First-principles data

With PBEsol, we obtain for Cr1 P1 Ti1 (space group P-62m) (+1.6% biaxial strain in the (0001) plane) a V/N of 13 Å^3/atom. As measured, unstrained Cr1 P1 Ti1 (P-62m) has a volume of 12.96 Å³/atom (diffraction). Calculations on Ba2 Ca1 S4 Sr1 (space group P2/m) with PET-MAD-S 1.6+D3(BJ) (machine-learned potential) yield an enthalpy of formation of -2.5 eV per atom. Calculations on La3Co7Pd2 (space group R-3m) with PBEsol yield a magnetic moment per atom of 0.6 Bohr magnetons per atom. With TASK, we obtain for Au1 In4 Ni7 (space group P-6m2) a density of states within about 0.4 eV of the Fermi energy of 0.654 states/eV per atom. With PBEsol, we obtain for Al4 Cd1 P4 S1 (space group R3m) an electron effective mass of 0.35 m₀. Calculations on Ag2 In1 Sb1 Se4 (space group Ama2) with PBEsol yield an electron effective mass of 0.43 m₀. Calculations on Ru4NiCu5 (space group P3m1) with HSE06 yield a density of states within about 0.2 eV of the Fermi energy of 0.625 states/eV per atom. With vdW-DF2, we obtain for Hg2 K1 Sb2 Tl1 (space group P-3m1) a bulk elastic modulus of 18 GPa. Calculations on Cu2 O4 Sc1 Y1 (space group P-3m1) with PBEsol yield a Voigt–Reuss–Hill shear modulus of 37.96 GPa, a Hill-averaged Young's modulus of 104.2 GPa, a C11 of 193.7 GPa, a C12 of 72.62 GPa and a C13 of 102.5 GPa. Calculations on Al3 La2 Pd4 Si1 (space group P-4m2) with PBEsol yield a bulk elastic modulus of 112 GPa. With PBEsol+DMFT, we obtain for Co1 Fe1 Ga2 Hf2 Ir2 (space group P-4m2) a highest long-lived on-site d-electron moment in the paramagnetic (PM) phase of 0.630 μ_B, a largest instantaneous d-shell moment m_inst of 1.705 μ_B and a quasiparticle mass enhancement 1/Z of 1.906. With SG4, we obtain for C1 Hf1 Ta2 (space group Cmmm) (remark: without LO-TO splitting) an ω_max(Γ) of 767 cm-1.